the RhNiCu2 (11-20) surface (space group No. 166) (5.1 Å film) was studied in HSE06, where its calculated E_gap equals 0.0 eV.
Within BLYP, the Sr2Ni3 (100) surface (space group No. 71) (4.2 Å film) is found to have a calculated E_gap of 0.0 eV.
HfZrMo2Si2 (space group No. 31) was studied in HSE06, where its calculated E_gap equals 0.0 eV.
Within r2SCAN+SOC, the Zr2TiIr2In3 (010) surface (space group No. 38) (12.9 Å film) is found to have a calculated E_gap of 0.0 eV.
BeHgS2 (space group R3m) was studied in HSE06, where its calculated E_gap equals 1.9 eV.
Within HSE06, SrPd2InSi (space group No. 129) is found to have a calculated E_gap of 0.0 eV.
As measured, Ag2GeS3 (Cmc21) has a band gap of 1.98 eV (optical absorption edge). Within HSE06, Ag2GeS3 (space group No. 44) is found to have a calculated E_gap of 0.9 eV.
Within PBEsol, a slab model of the (111) surface of YbSn3 (about 11 Å thick) (remark: 4f levels left out) is found to have a calculated E_gap of 0.0 eV.
Y2NBi (space group No. 129) was studied in HSEsol, where its calculated E_gap equals 0.0 eV.
Mg8AuAl2 (space group No. 71) was studied in HSE06, where its calculated E_gap equals 0.0 eV.
Within HSE06, the ZnSi2O5 (001) surface (space group No. 63) (4.9 Å film) is found to have a calculated E_gap of 4.6 eV.
the FeIrPt6 (100) surface (space group No. 139) (9.6 Å film) was studied in HSE06, where its calculated E_gap equals 0.0 eV.
Within HSE06, a slab model of the (010) surface of Ni5Al (about 11 Å thick ({110} on the underlying cubic axes), with Co for the outermost Ni) is found to have a calculated E_gap of 0.0 eV.
The (110) surface of TiV5 (space group C2/m) (10.9 Å film) was studied in HSE06, where its calculated E_gap equals 0.0 eV.
the RuNi2Cu (110) surface (space group No. 123) (3.6 Å film) was studied in BEEF-vdW, where its calculated E_gap equals 0.0 eV.
Within HSEsol, an atomically thin sheet of BiInSb2Se6 (space group No. 8) (2 layers) is found to have a calculated E_gap of 1.0 eV.
The (001) surface of PoSe3 (space group Im-3m) (8.8 Å film) was studied in PBEsol, where its calculated E_gap equals 0.0 eV.
BaCdBiF (space group P4/nmm) was studied in HISS+SOC, where its calculated E_gap equals 0.3 eV.
Within PBEsol, the CsICl6 (11-20) surface (space group No. 166) (15.0 Å film) is found to have a calculated E_gap of 2.2 eV.
Ba2NiBiO6 (space group No. 139) was studied in vdW-DF-C09, where its calculated E_gap equals 0.0 eV.
Within HISS, RbCl2 (space group No. 139) is found to have a calculated E_gap of 4.9 eV.
the NdFe2Si2 (101) surface (space group No. 139) (3.7 Å film) was studied in PBEsol+DMFT (remark: 4f levels left out), where its calculated E_gap equals 0.0 eV.
Within HSE06+D3, an atomically thin sheet of YI3 (space group No. 148) (1 layer) is found to have a calculated E_gap of 4.1 eV.
Within MS1, CsAsS3 (space group Immm) is found to have a calculated E_gap of 2.0 eV.
Cs3InF4 (space group No. 160) was studied in DD-r2SCANH, where its calculated E_gap equals 5.7 eV.
Within HSE06, LaCu2InO4 (space group No. 164) is found to have a calculated E_gap of 1.6 eV.
Within PBEsol, CrPtNi6 (space group Fmmm) is found to have a calculated E_gap of 0.0 eV.
the SrMg2As2 (11-20) surface (space group No. 164) (17.6 Å film) was studied in r2SCAN, where its calculated E_gap equals 1.8 eV.
A slab model of the (100) surface of Zr2ZnAl (about 11 Å thick ({110} on the underlying tetragonal axes), with Ga for the outermost Al) was studied in HSE12s, where its calculated E_gap equals 0.0 eV.
the WNi3Zn2 (110) surface (space group No. 123) (3.8 Å film) was studied in vdW-DF-cx, where its calculated E_gap equals 0.0 eV.
As measured, bulk RuP4 (r, CdP4 type, P21/c) has a band gap of 0.38 eV (powder, 300 to 500 K, thermal gap, twice the resistivity activation energy, resistivity vs temperature). Within PBEsol, the (010) surface of alpha-RuP4 (space group P21/c) (7.0 Å film) is found to have a calculated E_gap of 0.0 eV.
Within HSE06, a slab model of the (001) surface of CaIn2Ir4Ge4 (about 13 Å thick (on the ordered crystal's own axes), with Sn for the outermost Ge) is found to have a calculated E_gap of 0.0 eV.